{"compound": "zircon-type hafnium silicate", "expt.": "static permittivity 9.71 (powder, LCR meter at 1 MHz)", "method": "HSE06", "static dielectric constant κ": 11}
{"compound": "X2 phase yttrium orthosilicate", "expt.": "static permittivity 10.39 (monoclinic, single crystal, along b, 296 K, multi-mode whispering gallery microwave resonator)", "method": "HSE06", "static dielectric constant κ": 11}
{"compound": "tetragonal barium peroxide", "expt.": "static permittivity 10.7 (C11, at 2 MHz)", "method": "r2SCANh", "static dielectric constant κ": 13}
{"compound": "indium sulfide", "space_group": "Imm2", "expt.": "In2S3 (I41/amd): static permittivity 13.5", "method": "HSE06", "static dielectric constant κ": 11}
{"compound": "ZnV2O6", "space_group": "Pbcn", "expt.": "ZnV2O6 (C2/m): static permittivity 14.6 (polycrystal, microwave dielectric measurement)", "method": "r2SCAN+U", "static dielectric constant κ": 27}
{"compound": "mullite-type Bi2Ga4O9", "method": "r2SCANh", "static dielectric constant κ": 18}
{"compound": "Sr9Cu2Zn4O14", "space_group": "C2/m", "method": "r²SCAN", "static dielectric constant κ": 12}
{"compound": "MgZn2S3", "space_group": "Cmc21", "method": "HSEsol", "static dielectric constant κ": 8}
{"compound": "silver aluminum telluride", "space_group": "I-42d", "method": "HSE06", "static dielectric constant κ": 9}
{"compound": "monoclinic AlNbO4", "space_group": "C2/m", "expt.": "static permittivity 12 (ceramic, at microwave frequency)", "method": "r²SCAN", "static dielectric constant κ": 12}
{"compound": "Fe2WO6", "space_group": "P42/mnm", "method": "r2SCAN+U, with HSE06's ε∞", "static dielectric constant κ": 44}
{"compound": "LiAgHgI4", "space_group": "I-4", "method": "r2SCAN+rVV10", "static dielectric constant κ": 8}